Within HSE06 hybrid DFT, dicobalt nitride (Co2N) (Pnnm) is found to have a theoretical band-gap energy of 0.0 eV. Within HSE06 hybrid DFT, the (100) facet of Ti2MoAl3 (Cmmm) (film thickness 8.1 Å) is found to have a theoretical band-gap energy of 0.0 eV. ordered Ba0.5Ca0.5Te2 (P4/nbm) was studied in DFT (PBEsol) (remark: doubtful: the gap is so narrow that the bands may be crossed or inverted), where its theoretical band-gap energy equals 0.0 eV. A (11-20)-oriented film of Rb2K2BeAs2 (about 8 Å thick, orientation given in the ordered crystal's axes, with iron in place of the outermost beryllium) was studied in HISS, where its theoretical band-gap energy equals 0.8 eV. Mg2Cd4S4TeSe (Cm) was studied in HSE06 hybrid DFT, where its theoretical band-gap energy equals 1.4 eV. Within DFT-LDA, the (11-20) facet of ScTlGeCl6 (P312) (film thickness 10.0 Å) is found to have a theoretical band-gap energy of 3.0 eV. Y2Ni2Si (C2/m) was studied in HSE06 hybrid DFT, where its theoretical band-gap energy equals 0.0 eV. La3Sb2S (P-3m1) was studied in r2SCAN meta-GGA, where its theoretical band-gap energy equals 0.0 eV. Within vdW-DF-C09, α-PtO2 (P-3m1) is found to have a theoretical band-gap energy of 1.2 eV. Experimentally, PtO2 (P-3m1) has a band gap of 1.3 eV (film, optical). The (001) facet of RhSbS (P2_13) (film thickness 6.0 Å) was studied in r2SCAN meta-GGA, where its theoretical band-gap energy equals 0.5 eV. The (010) facet of MgCd2S3 (Cmc2_1) (film thickness 10.6 Å) was studied in HSE12s, where its theoretical band-gap energy equals 3.1 eV. The (010) facet of Mg2Cu (Fddd) (film thickness 4.5 Å) was studied in r2SCAN meta-GGA, where its theoretical band-gap energy equals 0.0 eV. In the lab, bulk Mg2Cu (Fddd) shows a band gap of 0 eV (metallic, no gap).